Computed values

DFT-PBEsol predicts that a sheet of Zn2SeTe has a formation energy per atom of -0.22 eV atom⁻¹. GW (G0W0@LDA) gives RbBr (Fm-3m) (constrained to the RbI lattice) a calculated lowest direct bandgap of 6.357 eV. When unstrained RbBr (rock salt, Fm-3m) is measured, the band gap is 7.2 eV (mostly low-temperature values). HSEsol gives a 2D sheet of AuGaSSe (constrained to the InGaSSe lattice) (remark: doubtful: this k-mesh is coarse for a metal) a WF of 5.55 eV. DFT (LDA) gives BaPbZr2O6 (Pmm2) (-2% (001) biaxial strain) a calculated lowest direct bandgap of 3.690 eV. WC gives ordered In0.75Ga0.25 (Cmmm) (remark: without LO-TO splitting) an ω_max(Γ) of 126 cm-1. DFT (LDA) predicts that MgSnSe2 (P4/nmm) (remark: doubtful: the gap is so narrow that the bands may be inverted) has a harmonic mean of the directional hole effective masses of 0.834 mₑ. DFT-PBE gives ordered PbS0.5Te0.25Se0.25 (Pm) a calculated lowest direct bandgap of 0.652 eV. DFT-PBEsol gives B3 TiC (remark: doubtful) a harmonic mean of the directional hole effective masses of 0.830 mₑ. DFT-PBE predicts that AlSc2N3 (Immm) has a maximum first-shell bond length around scandium of 2.258 angstrom. DFT-PBEsol predicts that Rb5PBr2 (P4/mmm) has a cell volume per atom of 59.0 A^3/atom. SevenNet-l3i5 (machine-learned potential) predicts that La2FeAlO6 (Fm-3m) has a cell volume per atom of 11.6 A^3/atom. PET-OMat-S+D3(BJ) (machine-learned potential) predicts that ordered In0.5Ga0.5S (R3m) has an elastic stiffness coefficient c44 of 10.53 GPa. PBE0 predicts that NiAs-type MnSe (P63/mmc) (+1% biaxial strain in the (0001) plane) has a calculated band gap of 2.59 eV. Experiment gives unstrained MnSe (NaCl type, Fm-3m) a band gap of 2.5 eV. TPSS gives InCrO3 (Pna2_1) (spins antiparallel between neighbouring (001) planes) a magnetic moment of 0.00 Bohr magnetons per atom. HSE06@PBE gives Cd6S2SeTe3 (Cm) a calculated band gap of 1.35 eV. PET-OMAD-S (machine-learned potential) predicts that ZrSiC2 (P6_3mc) has a formation energy per atom of 0.03 eV atom⁻¹. hybrid DFT (HSE06) predicts that La4N2S3 (Pnnm) has a calculated band gap of 2.00 eV. WC gives a 2D sheet of PdS2 an ionization potential of 5.58 eV. DFT (r2SCAN) gives ordered ZnSe0.25S0.75 (P-43m) a crystal density of 4.460 g/cc, a ⟨dNN⟩ of 2.354 angstrom, an a-axis length of 5.458 angstrom and an average distance from the Zn site to its 4 nearest neighbors of 2.364 angstrom. PET-OMat-S+D3(BJ) (machine-learned potential) predicts that ordered AlP0.5As0.5 (Pm) has a formation energy per atom of -0.49 eV atom⁻¹. SevenNet-0 (machine-learned potential) predicts that NaPO3 (R-3c) has a cell volume per atom of 14.6 A^3/atom. When NaPO3 (P21/c) is measured, the volume is 13.12 Å³/atom (diffraction). DFT-PBEsol gives ZrMoN2 (R-3m) a cell volume per atom of 10.9 A^3/atom. PBE+D3(BJ) predicts that AuGaF4 (Cmmm) has a cell volume per atom of 15.2 A^3/atom. HSEsol predicts that a 2D sheet of TaInPCl (under an in-plane biaxial strain of +3%) has a WF of 4.54 eV.